Crystal, Symmetry, Case, lab value, Method, Atomic volume [Å3/atom]
body-centered tetragonal Sn, I4/mmm, uniaxial [100] strain of -1.2%, unstrained Sn (I4/mmm): volume = 29.51 Å³/atom (diffraction), AM05, 26.1